| Crystal | Space group | System | observed | Functional | Remark | Result |
|---|---|---|---|---|---|---|
| CdCl2-type NiCl2 | R-3m | -1.5% biaxial strain in the (0001) plane | unstrained NiCl2 (R-3m): ordered moment = 2.11 μB (for Ni) | DFT (LDA) | - | largest local spin magnetic moment μ_spin 1.368 μB; ΔE vs. the undeformed cell 3.551 meV atom⁻¹; avg. in-plane stress (+ = tension) -2.173 GPa |
| intermetallic ScNbMo2 | P2/m | - | - | DFT-PBEsol | without LO-TO splitting | ω_max(Γ) 286 cm⁻¹ |